Te2Br (Pnma): calculated and measured properties

### Density
| source | value | notes |
|---|---|---|
| measured | 5.8 g/cm³ | orthorhombic |
| r2SCAN+rVV10 | 5.56 g/cm³ | calculated |

### Volume
| source | value | notes |
|---|---|---|
| measured | 31.98 Å³/atom | diffraction |
| r2SCAN+rVV10 | 33.35 Å³/atom | calculated |